Task: estimate the r2SCAN result for Tl4Sr8RhNb10ReO40 (space group #83).
Answer: volume per atom 14.5 Å³/atom

Q: What does r2SCAN give for Na7Mg8CdOF23 (space group #6)?
A: The volume per atom is 11.1 Å³/atom.

Task: estimate the HSE06 result for Zn2TeO5 (space group #63).
Answer: volume per atom 12.4 Å³/atom

Q: What does r2SCAN give for Ba2Si3O8 (dibarium trisilicate) (space group #14)?
A: The volume per atom is 15.8 Å³/atom.
Measurements on it find a volume of 15.64 Å³/atom (diffraction).

Q: What does r2SCAN give for AuCd-type MoPt?
A: The volume per atom is 15.1 Å³/atom.

Q: What does r2SCAN give for BaTa2O6 (space group P63/mcm)?
A: The volume per atom is 15.6 Å³/atom.

Q: What does r2SCAN+D4 give for Y2SiBr2 (space group #164)?
A: The volume per atom is 29.0 Å³/atom.

Q: What does r2SCAN give for La2Sc2Si2B (space group I4/mmm)?
A: The volume per atom is 23.8 Å³/atom.

Q: What does r2SCAN+rVV10 give for BeSnF4 (space group #146)?
A: The volume per atom is 14.5 Å³/atom.

Q: What does r2SCAN give for ScTi2GeN2 (space group #166)?
A: The volume per atom is 12.3 Å³/atom.

Task: estimate the PBEsol result for ZrTi4N5 (space group #87).
Answer: volume per atom 9.8 Å³/atom

Task: estimate the r2SCAN+rVV10 result for Ta2PtS6 (space group Cc).
Answer: volume per atom 20.4 Å³/atom

Q: What does r2SCAN+U give for Mg3Mo7O24 (space group #2)?
A: The volume per atom is 16.8 Å³/atom.

Q: What does r2SCAN give for Ag6GaGe (space group #187)?
A: The volume per atom is 17.2 Å³/atom.

Q: What does vdW-DF3-opt2 give for Al2S3 (aluminium sulphide) (space group #159)?
A: The volume per atom is 20.0 Å³/atom.

Q: What does HSE06+D3 give for Cd5(SH)S4Cl (space group Pmn21)?
A: The volume per atom is 22.6 Å³/atom.

Q: What does r2SCAN give for CaGaSiN3 (space group #9)?
A: The volume per atom is 12.1 Å³/atom.

Task: estimate the r2SCAN result for orthorhombic CZSiS.
Answer: volume per atom 17.9 Å³/atom
When it is measured, the volume is 18.26 Å³/atom (296 K, diffraction).

Q: What does r2SCAN+D4 give for alpha-arsenic(III) selenide?
A: The volume per atom is 26.6 Å³/atom.
As measured, it has a volume of 25.62 Å³/atom (diffraction).

Task: estimate the r2SCAN+rVV10 result for CaMg2Zn12GeF32 (space group #5).
Answer: volume per atom 11.6 Å³/atom

Q: What does r2SCAN give for CaPb2MgO6 (space group #146)?
A: The volume per atom is 13.2 Å³/atom.

Task: estimate the r2SCAN result for Cu2SbAsTe2 (space group Pmn21).
Answer: volume per atom 26.5 Å³/atom

Q: What does r2SCAN give for RbKU2O6 (space group Fm-3m)?
A: The volume per atom is 16.1 Å³/atom.

Task: estimate the r2SCAN result for rutile SnO2 (space group P42/mnm).
Answer: volume per atom 12.1 Å³/atom
As measured, it has a volume of 11.92 Å³/atom (diffraction).

Q: What does r2SCAN+rVV10 give for Mg3Nb6O11 (space group P-3m1)?
A: The volume per atom is 11.8 Å³/atom.
In experiments on it, the volume is 11.80 Å³/atom (diffraction).

Task: estimate the r2SCANh result for NiTi11O24 (space group Immm).
Answer: volume per atom 10.2 Å³/atom

Task: estimate the r2SCAN result for La2Co (space group #62).
Answer: volume per atom 26.5 Å³/atom

Q: What does r2SCAN give for Ca8Gd15MnO32 (space group C2/m)?
A: The volume per atom is 16.2 Å³/atom.

Task: estimate the r2SCAN result for GeIr2O6 (space group Cmmm).
Answer: volume per atom 10.3 Å³/atom

Q: What does HSE06 give for BiGaTeO6 (space group #163)?
A: The volume per atom is 12.8 Å³/atom.

Task: estimate the r2SCAN+rVV10 result for CaTe (calcium monotelluride) (space group #194).
Answer: volume per atom 32.3 Å³/atom
When CaTe (Fm-3m) is measured, the volume is 31.93 Å³/atom (diffraction).

Q: What does r2SCAN give for Ca16SmCu31O64 (space group #2)?
A: The volume per atom is 11.1 Å³/atom.